Computed values

Ca2Pt3Si (R-3m) by r2SCAN -> volume 18 A^3/atom
LaRu (Pm-3m) by r2SCAN+rVV10 -> volume 22 A^3/atom
AsFe2Mn (P4/mmm) by r2SCAN -> volume 13 A^3/atom
PdS6Zr3 (R-3) by r2SCAN -> volume 21 A^3/atom
CTh7Y (R3m) by r2SCAN -> volume 30 A^3/atom
Bi12O20Sn (I23) by r2SCAN -> volume 16 A^3/atom
B2GdRh3 (P6/mmm) by r2SCAN -> volume 13 A^3/atom; vs lab value: volume 13.11 Å³/atom (diffraction)
IrAsSe (Pmn21) by r2SCAN+rVV10 -> volume 18 A^3/atom
LiSe2Y (P3m1) by r2SCAN+rVV10 -> volume 24 A^3/atom
Sc2TlN (P63/mmc) by r2SCAN -> volume 17 A^3/atom
B2Ba3Ir2 (I4/mcm) by r2SCAN -> volume 27 A^3/atom
TlSe-type InGaTe2 (I4/mcm) by HSE06 -> volume 31 A^3/atom
Ag2BGaSe4 (I-4) by r2SCAN+rVV10 -> volume 22 A^3/atom
Zr2Zn (I4/mmm) by r2SCAN -> volume 20 A^3/atom
BaTl6 (R-3) by r2SCAN -> volume 32 A^3/atom
SiTaTi2 (I-4) by r2SCAN -> volume 16 A^3/atom
As7Na3 (R3m) by r2SCAN+rVV10 -> volume 24 A^3/atom; vs lab value: As7Na3 (P21/c): volume 27.23 Å³/atom (293 K, diffraction)
Li6RbTe (P4/mmm) by PBEsol -> volume 29 A^3/atom
NbTe2Tl (R3m) by vdW-DF3-opt2 -> volume 27 A^3/atom
ZnSb2O6 (P-31m) by HSE06 -> volume 12 A^3/atom; vs lab value: ZnSb2O6 (P42/mnm): volume 11.19 Å³/atom (diffraction)
Cu2SSiTe2 (Cc) by r2SCAN+rVV10 -> volume 23 A^3/atom
LaAc3Ni2Pd2 (Pmm2) by r2SCAN -> volume 26 A^3/atom
BaPdBiSb (Cmcm) by PBEsol -> volume 29 A^3/atom
CoHf2Re3 (R-3m) by r2SCAN -> volume 16 A^3/atom